LaGaGe (I41md): theory against experiment

Lattice constant a. Calculations give 4.403 Å with r²SCAN. In the lab it is 4.354 Å (LaPtSi-type tetragonal, 300 K, powder XRD).

Lattice constant c. Calculations give 14.5 Å with r²SCAN. In the lab it is 14.581 Å (LaPtSi-type tetragonal, 300 K, powder XRD).